Volume, by material and method

Sr2ZnWO6 (P21/c): calculated: r²SCAN 12.5 Å³/atom; r2SCANh 12.42 Å³/atom; PBE 12.9 Å³/atom; LDA 12.08 Å³/atom; PBE0 12.5 Å³/atom; HSE06 12.51 Å³/atom; PBEsol 12.39 Å³/atom; CHGNet 0.3.0 (machine-learned potential) 13.11 Å³/atom | experiment: 12.52 Å³/atom (diffraction)
CeCu5Au (Pnma): calculated: r²SCAN 15.2 Å³/atom | experiment: 15.53 Å³/atom (diffraction)
ZrW2O8 (P213): calculated: LDA 17.25 Å³/atom; PBEsol 17.7 Å³/atom; PBE 18.19 Å³/atom; r²SCAN 17.75 Å³/atom; vdW-DF-cx 17.83 Å³/atom; r2SCANh 17.64 Å³/atom; HSE06 17.69 Å³/atom; PBE0 17.69 Å³/atom | experiment: 17.44 Å³/atom (diffraction)
C22H18N4O2S2 (P-1): calculated: r2SCAN+rVV10 9.97 Å³/atom | experiment: 10.63 Å³/atom (273 K, diffraction)
C12H14N4O2 (P21/c): calculated: r2SCAN+D3(BJ) 8.584 Å³/atom; HSE06+D3 8.799 Å³/atom; rVV10 8.622 Å³/atom; r2SCAN+rVV10 8.5 Å³/atom; PET-OMat-S+D3(BJ) (machine-learned potential) 8.962 Å³/atom | experiment: 9.33 Å³/atom (288 K, diffraction)
Zr3Cu4Si6 (I4/mmm): calculated: PBE 15.15 Å³/atom; r²SCAN 14.95 Å³/atom | experiment: 15.17 Å³/atom (diffraction)
C6H4Br2S3 (P21/c): calculated: r2SCAN+rVV10 15.13 Å³/atom | experiment: 15.50 Å³/atom (120 K, diffraction)
ZnS2O6·6H2O (P-1): calculated: r2SCAN+rVV10 10.2 Å³/atom | experiment: 10.69 Å³/atom (diffraction)